formula & space group & system & method & remark & ω_max(Γ) [cm^-1] & experiment \\
\hline
hexagonal CaMoN₂ & P6₃/mmc, #194 & - & PET-MAD-S 1.6 (machine-learned potential) & without LO-TO splitting & 740 & - \\
TiPdAu & I4mm & - & HSE06 & without LO-TO splitting & 217 & - \\
hexagonal Zr₂AgAuZn₂ & P6̄m2, #187 & at a pressure of 5 GPa & PBEsol & without LO-TO splitting & 245 & - \\
orthorhombic Ba₄Pt₂ZnCuSb₄ & Imm2, #44 & uniaxial strain ε = -2% along [001] & r²SCAN & without LO-TO splitting & 192 & - \\
TaNO & I41md & - & PBEsol & without LO-TO splitting & 780 & TaNO (P21/c): highest zone-centre phonon 835 cm⁻¹ (powder, Raman at ambient conditions) \\
monoclinic ordered Cd₀.₅Zn₀.₅Se₀.₂₅S₀.₇₅ & C2, #5 & - & HISS & without LO-TO splitting & 314 & - \\
Ca3PBr3 & Pm-3m & -0.5% uniaxial strain along [001] & PBEsol & without LO-TO splitting & 234 & - \\
trigonal In₂Ga₃AlSb₆ & P3m1, #156 & - & r²SCAN & without LO-TO splitting & 317 & - \\
L12 Pt₃Ag & - & - & PET-OMat-S (machine-learned potential) & without LO-TO splitting & 186 & - \\
hexagonal Ba₂HgAuAs₂ & P6̄m2, #187 & - & PBEsol & without LO-TO splitting & 162 & - \\
tetragonal ordered Ta₀.₅Nb₀.₅Mo₃ & P4/mmm, #123 & under biaxial strain of -1% in the (100) plane & PBEsol & without LO-TO splitting & 268 & - \\
monoclinic Ti₂NbV₂Fe & C2/m, #12 & under biaxial strain of -3% in the (100) plane & HSE06 & without LO-TO splitting & 412 & - \\